Simulation summary

| Formula | Symmetry | Case | measured | Method | Remark | Result |
|---|---|---|---|---|---|---|
| Al2CO | I-42d, No. 122 | (1 1 0) surface, d_slab = 4.7 Å | - | rVV10 | - | ionization potential 4.94 eV |
| scandium hafnium silicide ScHf2Si2 | P4/mbm, No. 127 | Al_Si center, 1/12 substitution | - | r²SCAN | - | density of states within about 0.4 eV of the Fermi level 0.772 states/eV per atom |
| TiPd2 | - | (001) film, about 9 Å thick, with Au for the outermost Pd | - | HSE06 | - | density of states within about 0.2 eV of the Fermi level 0.683 states/eV per atom |
| NaP2SbS6 | P21, No. 4 | Ge_P center (site 1 of 2), 1/8 substitution | - | HSE06 | - | theoretical widest gap near the Fermi level 2.062 eV; theoretical gap between filled and empty levels 0.858 eV; net spin moment of the cell 1 μB; largest spin moment on one atom 0.138 μB |
| V2MoFe | P4/mmm | Cu substituting for Fe, 1 in 8 | - | r²SCAN | - | density of states within about 0.4 eV of the Fermi level 0.701 states/eV per atom |
| Na2CN2 | C2/m, No. 12 | (1 0 0) surface, d_slab = 11.8 Å | - | r²SCAN+D3(BJ) | - | theoretical band gap 2.96 eV |
| tin oxide SnO2 | P-3m1, No. 164 | - | SnO2 (P42/mnm): volume = 11.92 Å³/atom (diffraction) | rev-vdW-DF2 | - | volume 13.6 Å³/atom |
| rhombohedral KNbO3 | R3m, No. 160 | Mn_Nb center, 1/7 substitution | - | HSE06 | doubtful | net spin moment of the cell 3.999 μB |
| Hf-Fe-Rh-In compound HfFeRhIn | F-43m, No. 216 | Hf_In^× center, 32 atoms per supercell, pure elements as reference | - | r²SCAN | - | formation energy -0.41 eV |
| scandium palladium silicide ScPdSi | Pnma, No. 62 | (0 0 1) surface, d_slab = 11.2 Å | - | HSE06 | doubtful: it includes the strain energy of another functional's geometry | surface energy 1.95 J/m2 |
| In2Au2Sn | P21/m | (010) surface, 4.7 Å film | - | PBEsol | - | surface energy 0.72 J/m2 |
| Ge2VF8 | C2/m, No. 12 | Li_i^× center, calculated in a cell of 33 atoms | - | r²SCANh | - | theoretical gap between filled and empty levels 1.325 eV; net spin moment of the cell 4 μB; largest spin moment on one atom 1.583 μB |
| Au-Pd-Sn compound Au2Pd3Sn2 | C2/m, No. 12 | - | - | r²SCAN | - | volume 17.5 Å³/atom |
| HgIn2PbCl4 | C2/m | - | - | r²SCAN | - | theoretical band gap 1.36 eV |
| ordered Mg0.4Cd0.6S0.4Te0.6 | I-4m2, No. 119 | - | - | PBEsol | - | volume 29.8 Å³/atom |
| beta-CoGa | - | Be_Ga center, 1/16 substitution | - | r²SCAN | - | density of states within about 0.4 eV of the Fermi level 0.507 states/eV per atom |
| Ag3Sn | - | (100) film, about 9 Å thick ({11-20} on the underlying hexagonal axes), with Cu for the outermost Ag | - | PBEsol | doubtful | density of states within about 0.2 eV of the Fermi level 0.456 states/eV per atom |
| Cr2As | P4/nmm | (100) surface, 10.5 Å film | - | PET-OMat-S (machine-learned potential) | - | surface energy 1.57 J/m2 |
| La4BiAs2Se | P2/m, No. 10 | Sb_Bi center, 1/4 substitution | - | r²SCAN | - | lattice constant a 7.679 Å; lattice constant b 4.441 Å; lattice constant c 7.738 Å; mean distance from the doped site to its 6 nearest neighbours 3.205 Å; change in volume per atom -0.287 % |
| Fe-Pd-Ni compound Fe3PdNi6 | P21/m, No. 11 | - | - | HSE06 | - | density of states within about 0.4 eV of the Fermi level 0.281 states/eV per atom; spin polarisation near the Fermi level -23.78 %; largest spin moment on one atom 3.376 μB |
| Au-Cu-Sn compound AuCu6Sn5 | P-6m2, No. 187 | Pd_Cu center (site 1 of 3), 1/18 substitution | - | r²SCAN | - | lattice constant a 4.082 Å; lattice constant c 15.24 Å; mean distance from the doped site to its 8 nearest neighbours 2.696 Å; change in volume per atom 0.618 % |
| Ta2NbMoB4 | Amm2 | neutral B vacancy (site 3 of 3), 24-atom cell | - | r²SCAN | - | largest shift of a host atom 0.048 Å |
| ordered In0.25Al0.75P0.5As0.5 | Cm, No. 8 | O_P center (next to 3 Al and 1 In), 1/8 substitution | - | r²SCAN | - | substitution energy -1.50 eV |
| Ga3B2NP4 | R3m | (11-20) surface, 5.2 Å film | - | r²SCAN+SOC | doubtful: it includes the strain energy of another functional's geometry | surface energy 0.97 J/m2 |
| Ge7S2Se4Te | R3m, No. 160 | As_Te center, 1/4 substitution | - | r²SCAN+SOC | doubtful: it includes the strain energy of another functional's geometry | substitution energy 0.19 eV |
| calcium aluminum selenide Ca2Al2Se5 | P-3m1, No. 164 | P_Se center (6-fold site), 1/20 substitution | - | MN15-L | doubtful: the moment doesn't fit the electron count, so bands are partly filled on this k-mesh | net spin moment of the cell 0.778 μB; largest spin moment on one atom 0.380 μB |
| ordered PtS0.25SeTe0.75 | Pm, No. 6 | V_Pt^× center (site 3 of 4), 24 atoms per supercell, pure elements as reference | - | HSE06 | doubtful: it includes the strain energy of another functional's geometry | formation energy 3.10 eV |
| lanthanum copper oxide La2Cu2O5 | Pbam, No. 55 | Zr_Cu center, 1/8 substitution | - | r²SCAN+SOC | - | density of states within about 0.4 eV of the Fermi level 0.205 states/eV per atom |
| TaO2F | Imma, No. 74 | Nb_Ta center, 1/8 substitution | - | r²SCAN | - | lattice constant a 5.619 Å; lattice constant b 7.663 Å; lattice constant c 5.639 Å; mean distance from the doped site to its 6 nearest neighbours 1.983 Å; change in volume per atom 0.070 % |
| InPbClI2 | Cmcm, No. 63 | two-dimensional crystal, 3 layers thick | - | SOGGA | - | ionization potential 5.28 eV |
| β-Nb2C | P-31m, No. 162 | Na_Nb center, 1/18 substitution | - | r²SCAN+SOC | - | density of states within about 0.4 eV of the Fermi level 0.486 states/eV per atom |
| Sc6InN7 | R-3 | neutral O interstitial, 28-atom cell | - | evGW0@r²SCAN | - | theoretical widest gap near the Fermi level 2.230 eV; theoretical gap between filled and empty levels 2.230 eV |